Calculated properties

With DFT (PBEsol), we obtain for Ni2CoCuIn8 (#89) a cell volume per atom of 18.2 Å³/atom.

With r2SCAN meta-GGA, we obtain for Mg2In2O5 (#194) a photon energy at which the absorption coefficient reaches 10 μm⁻¹ of 3.575 eV, a reflectance at 589 nm of 11.09 %, a RI at 589 nm of 1.998, an optical extinction coefficient at a wavelength of 589 nm of 0.001, a RI at 193 nm of 1.958 and an optical extinction coefficient at a wavelength of 193 nm of 0.489.

With HISS, we obtain for Fe4IrPdGe2 (#115) a magnetic moment of 1.56 Bohr magnetons per atom.

With HSE06 hybrid DFT, we obtain for half-Heusler ErNiSb (#216) (+1% isotropic strain within the (110) plane) a cell volume per atom of 20.9 Å³/atom. Experiment gives unstrained ErNiSb (F-43m) a volume of 20.55 Å³/atom (diffraction).